Calculated properties

compound & space group & functional & result & experiment \\
\hline
molybdenum(VI) oxide & C2 & r2SCAN meta-GGA & calculated band gap 2.5 eV & MoO3 (orthorhombic alpha-MoO3, Pnma): band gap = 3.2 eV \\
YAu3 & Pmmn & r2SCAN meta-GGA & volume 20 Å³ per atom & - \\